formula, symmetry, system, functional, remark, result, expt.
InGaAlSb₃, "Imm2, no. 44", -, GGA-PBE, -, computed min. direct gap 0.281 eV, -
KTlTe, "Pnma, no. 62", -, GGA-PBEsol, without LO-TO splitting, top zone-centre optical mode 130 cm^-1, -
PtMoTe₄, "P6̄m2, no. 187", -, GGA-PBE, -, N(E) within ~0.2 eV of E_F 0.427 states/eV per atom, -
Pb₂TiSnO₆, "Amm2, no. 38", -, MACE-MPA-0 (machine-learned potential), -, ΔH_f -1.99 eV per atom, -
CdInAlO₄, "Imma, no. 74", -, MACE-MPA-0 (machine-learned potential), -, V/N 12.5 Å^3/atom, -
rock-salt PbTe, Fm-3m, -1.5% biaxial strain in the (110) plane, GGA-PBE, without LO-TO splitting, top zone-centre optical mode 48 cm^-1, "unstrained PbTe (Fm-3m): highest zone-centre phonon = 31.7 cm⁻¹ (a transverse optical mode, at 300 K)"
W₂SSe₂Te, "P3m1, no. 156", "P3m1 configuration, 10% heteroatomic pairs", PET-MAD-S 1.6+D3(BJ) (machine-learned potential), -, ΔH_f -0.55 eV per atom, -
Zr₃SiO₈, "P4/mmm, no. 123", at 4.5 GPa, PBE+rVV10L, -, computed bandgap 0.83 eV, -
half-Heusler MgAuSn, "F4̄3m, no. 216", -, SCAN, -, V/N 21.6 Å^3/atom, volume = 21.95 Å³/atom (diffraction)
ScInGa₂O₆, "R3, no. 146", "(0001) biaxial strain, ε = -1.5%", PET-MAD-S 1.6 (machine-learned potential), -, V/N 10.6 Å^3/atom, -
antiperovskite La₃InO, "Pm3̄m, no. 221", -, r2SCAN+rVV10, -, N(E) within ~0.2 eV of E_F 0.574 states/eV per atom; polycrystalline shear modulus in the Voigt-Reuss-Hill approximation 41.68 GPa; E_VRH 104.9 GPa; second-order elastic constant C11 133.1 GPa; second-order elastic constant C12 42.30 GPa; second-order elastic constant C44 39.36 GPa, -
LaCuOS, P4/nmm, -, GGA-PBE, -, lowest zone-centre optic mode frequency (negative when imaginary) 61.06 cm^-1; average electronic part of the relative permittivity 7.366; orientationally averaged refractive index in the long-wavelength limit 2.714, -
TiGe, P63/mmc, -, GGA-PBE, -, N(E) within ~0.2 eV of E_F 0.458 states/eV per atom; Fermi-surface average of v_F 3.339 10⁵ m/s, -
Fe₂Pt₃Ni₃, "P4mm, no. 99", "(001) biaxial strain, ε = +1%", GGA-PBEsol, -, net spin moment 1.14 Bohr magnetons per atom, -
CoSb₆Te₂, "P6̄2m, no. 189", at 2 GPa, DFT-LDA, -, lattice constant a 8.160 angstrom; unit-cell parameter c 3.785 angstrom; density 7.948 g/cm^3; mean distance to the closest neighbouring atom 2.850 angstrom; smallest first-neighbour distance of tellurium 3.236 angstrom; largest Te–ligand distance in the first coordination shell 3.261 angstrom, -
Pt₄SiGe₃, "Pm, no. 6", "(100) biaxial strain, ε = +2%", r²SCAN, -, V/N 16.4 Å^3/atom, -
WMo₃O₁₂, -, "two-dimensional (2D) nanosheet, ε_yy = +2%, other strain components zero, y in-plane and ⊥ shortest lattice vector", rev-vdW-DF2, doubtful, E_vac − E_F 8.19 eV, -
W₂Se₃S, -, "two-dimensional (2D) nanosheet, in-plane strain: +2%, biaxial", PET-OMAD-S (machine-learned potential), without LO-TO splitting, top zone-centre optical mode 380 cm^-1, -
LaNbS₄, "I4̄m2, no. 119", -, MACE-MPA-0 (machine-learned potential), -, lowest zone-centre optic mode frequency (negative when imaginary) -202.7 cm^-1, -
In₄SeS₃, "Pm, no. 6", -, GGA-PBEsol, "doubtful: the k-points may have missed a band edge, or a crossing of bands", electron effective mass m* 0.31 m_e, -
antiperovskite Co₃ZnN, -, -, MACE-MPA-0 (machine-learned potential), -, lowest zone-centre optic mode frequency (negative when imaginary) 104.6 cm^-1, -
ZrTiN₂, "P6̄m2, no. 187", "(0001) biaxial strain, ε = +0.75%", SCAN, -, computed bandgap 0.00 eV, -
Sr₃VRuO₇, "I4mm, no. 107", -, PBE+U, -, net spin moment 0.00 Bohr magnetons per atom, -
NaAg4Br5, C2/m, +1.6% biaxial strain in the (001) plane, GGA-PBE, -, computed bandgap 1.10 eV, -
1T-stannic sulfide, -, "(0001) biaxial strain, ε = +0.5%", PBE+D3(BJ), -, lowest zone-centre optic mode frequency (negative when imaginary) 198.4 cm^-1, -
gallium(III) antimonide, -, -, r²SCAN, -, density 5.506 g/cm^3; mean distance to the closest neighbouring atom 2.657 angstrom; lattice constant a 6.136 angstrom; average distance from the Sb site to its 4 nearest neighbors 2.657 angstrom, "density = 5.61 g/cm³ (300 K), a = 6.095 Å (zincblende, 77 K)"
BiInS3, -, "sheet, on the lattice of BiInSe3", MACE-MPA-0 (machine-learned potential), without LO-TO splitting, top zone-centre optical mode 297 cm^-1, -
RuNi3Si8, P4/mmm, -, MACE-MPA-0 (machine-learned potential), without LO-TO splitting, top zone-centre optical mode 337 cm^-1, -
Sr4AlVO8, C2/m, -, GGA-PBE, without LO-TO splitting, top zone-centre optical mode 691 cm^-1, -
LaCu4Ni, Cmmm, -2% biaxial strain in the (001) plane, CHGNet 0.3.0 (machine-learned potential), -, V/N 15.1 Å^3/atom, -
Fe2ZrSi2, I4/mmm, -, GGA-PBEsol, -, density 6.409 g/cm^3; mean distance to the closest neighbouring atom 2.359 angstrom; lattice constant a 3.808 angstrom; unit-cell parameter c 9.261 angstrom; average distance from the Fe site to its 4 nearest neighbors 2.213 angstrom, -
Al₇P₃As₄, "C2, no. 5", -, HSE06@PBE, -, computed bandgap 2.17 eV, -